With r²SCAN, we obtain for KBe2BO3F2 [R32] (ε_biax = -1.5% in the (10-10) plane) a V/N of 11.4 Å³ per atom. Experiment gives unstrained KBe2BO3F2 (R32) a volume of 11.78 Å³/atom (diffraction).